Computed values

Crystal & Symmetry & Case & Method & Remark & Result & measured \\
\hline
copper tin telluride Cu2SnTe3 & Imm2, No. 44 & (010) biaxial strain, ε_∥ = +1.5%, ε_⊥ = 0 & HISS & doubtful & computed direct band gap 0.554 eV & - \\
Mn-Fe-Pd-Ni compound MnFe3Pd3Ni & Pmm2, No. 25 & under biaxial strain of +2.4% in the (001) plane & r2SCAN & - & spin polarisation near the Fermi level -57.37 %; maximum spin magnetic moment on a single atom 3.928 μ_B; mean in-plane stress σ_∥ (positive = tensile) 6.915 GPa & - \\
C2La2Ni2SiSn & P4mm, No. 99 & - & PET-OMat-S (machine-learned potential) & - & K_0 103 GPa & - \\
C7H5Br2NO2 & P-1, No. 2 & 4.5 GPa & HSE06+D3 & - & computed direct band gap 3.667 eV & - \\
C6H14N2 & P21/c & - & HSE06+D3 & - & atomic volume 7.6 Å^3/atom & volume 8.18 Å³/atom (220 K, diffraction) \\
Pt-Ni compound Pt5Ni3 & R-3m, No. 166 & - & r2SCAN & doubtful & average DOS within approximately ±0.2 eV of the Fermi level 0.741 states/eV per atom & - \\
lanthanum manganese aluminum sulfide La3MnAlS7 & P6_3, No. 173 & opposite spins on successive (0001) layers & HSE06 & - & computed energy gap 3.01 eV & - \\
BaZrSn2O7 & C2 & - & HSE06 & - & computed direct band gap 4.356 eV & - \\
C6H2F4O2 & P2_1/c, No. 14 & under biaxial strain of +2% in the (010) plane & rVV10 & doubtful & orientationally averaged effective hole mass (harmonic average) 7.552 m₀ & - \\
magnesium beryllium selenide MgBeSe2 & P3m1, No. 156 & - & PBEsol & without LO-TO splitting & maximum zone-center phonon frequency (no LO-TO splitting) 508 cm⁻¹ & - \\
C2H12Ga2N2 & P2_1/c, No. 14 & - & r²SCAN+D3(BJ) & - & atomic volume 9.4 Å^3/atom & - \\
HfMnRhGe & F-43m & - & BLYP & without LO-TO splitting & maximum zone-center phonon frequency (no LO-TO splitting) 203 cm⁻¹ & - \\
MgNa2SnS4 & P-42m & - & SOGGA & - & lowest ω_opt(Γ) (< 0 if imaginary) 70.99 cm⁻¹ & - \\
Fe-Rh-Al compound FeRh3Al2 & P4/mmm, No. 123 & - & PBEsol & - & lowest ω_opt(Γ) (< 0 if imaginary) 118.6 cm⁻¹ & - \\
W-Co-Al compound WCo3Al2 & P4/mmm, No. 123 & - & MACE-MPA-0 (machine-learned potential) & - & elastic stiffness constant C44 142.1 GPa; ν_VRH 0.281; v_L (polycrystal) 6.374 km s⁻¹; polycrystalline shear wave velocity 3.515 km s⁻¹; Debye characteristic temperature from elastic data 508.7 K & - \\
Cd3Mg3S2Te4 & P3m1, No. 156 & - & r²SCANh & - & computed direct band gap 1.406 eV & - \\
KO8Se2V & C2/m, No. 12 & - & SevenNet-l3i5 (machine-learned potential) & - & G_H 16.20 GPa; polycrystalline Young's modulus (Hill) 40.75 GPa; ν_VRH 0.257; v_L (polycrystal) 3.913 km s⁻¹; polycrystalline shear wave velocity 2.236 km s⁻¹; Debye characteristic temperature from elastic data 293.3 K & - \\
Ni3AlGa2 & P4/mmm & at 2.5 GPa & PBEsol & - & reflectance at 589 nm 41.08 %; refractive index at 589 nm 2.724; extinction coefficient k at 589 nm 2.150; refractive index at 193 nm 1.693; extinction coefficient k at 193 nm 2.832 & - \\
Cu-Ni-Cd compound Cu3Ni3Cd2 & Pmmm, No. 47 & using the Pt3Ni3Cd2 cell parameters & PBEsol & - & average DOS within approximately ±0.2 eV of the Fermi level 0.648 states/eV per atom; G_H 39.53 GPa; polycrystalline Young's modulus (Hill) 102.8 GPa; ν_VRH 0.300; v_L (polycrystal) 3.997 km s⁻¹; polycrystalline shear wave velocity 2.137 km s⁻¹ & - \\
ruthenium platinum nickel nitride Ru2PtNiN & P4/mmm, No. 123 & 10 GPa & r2SCAN & - & elastic stiffness constant C33 454.4 GPa; elastic stiffness constant C44 102.2 GPa; ν_VRH 0.342; v_L (polycrystal) 6.058 km s⁻¹; polycrystalline shear wave velocity 2.968 km s⁻¹; Debye characteristic temperature from elastic data 436.5 K & - \\
ilmenite-type CaO3Sn & - & - & AM05 & - & K_0 123 GPa & CaO3Sn (GdFeO3-type perovskite, Pnma): bulk modulus 163 GPa (isothermal, from high-pressure compression) \\
hcp Al & - & - & BEEF-vdW & - & atomic volume 16.4 Å^3/atom & Al (Fm-3m): volume 16.60 Å³/atom (diffraction) \\
TaV3Co4Ge4 & P-1 & - & PBEsol & - & average DOS within approximately ±0.4 eV of the Fermi level 0.822 states/eV per atom; ΔE vs. Pm order 0.217 meV atom⁻¹ & - \\
Ti-Rh compound Ti5Rh3 & Im-3m, No. 229 & - & PBEsol & without LO-TO splitting & maximum zone-center phonon frequency (no LO-TO splitting) 285 cm⁻¹ & - \\
Co-Pt-Cu compound Co3PtCu4 & P2/m, No. 10 & - & r2SCAN & - & unit-cell edge length a 5.284 Å; lattice parameter b 2.621 Å; unit-cell edge length c 6.918 Å; ρ 10.85 g/cm³; mean NN distance 2.492 Å; lattice angle β of the conventional cell 90.86 ° & - \\
Ag2GeSSe2 & Cmc2_1, No. 36 & - & vdW-DF & doubtful: it includes the strain energy of another functional's geometry & formation enthalpy -0.16 eV per atom & - \\
chalcopyrite AgAlS2 & I-42d & at 3 GPa & OFR2 & - & atomic volume 20.1 Å^3/atom & AgAlS2 (I-42d) at ambient pressure: volume 20.80 Å³/atom (diffraction) \\
TaNbMn2Ni4 & P4/mmm & - & optB86b-vdW & - & average DOS within approximately ±0.2 eV of the Fermi level 0.766 states/eV per atom; spin polarisation near the Fermi level -36.89 %; maximum spin magnetic moment on a single atom 2.255 μ_B & - \\
indium chromium oxide InCrO2 & C2/m, No. 12 & - & r2SCAN & - & unit-cell edge length a 5.150 Å; lattice parameter b 3.003 Å; unit-cell edge length c 6.756 Å; ρ 6.528 g/cm³; mean NN distance 2.065 Å; lattice angle β of the conventional cell 104.5 ° & - \\
hafnium titanium cobalt antimonide Hf3Ti3CoSb2 & P-62m, No. 189 & using the Hf3Zr3CoSb2 cell parameters & r2SCAN & - & K_0 84 GPa & - \\
zirconium indium nitride Zr2InN & P6_3/mmc, No. 194 & - & r²SCAN+SOC & - & average DOS within approximately ±0.2 eV of the Fermi level 0.405 states/eV per atom & - \\
Mn-In-Al compound Mn2InAl & P4/mmm, No. 123 & - & r2SCAN & - & average DOS within approximately ±0.2 eV of the Fermi level 0.693 states/eV per atom; average Fermi velocity 3.991 10⁵ m/s; spin polarisation near the Fermi level -57.37 % & - \\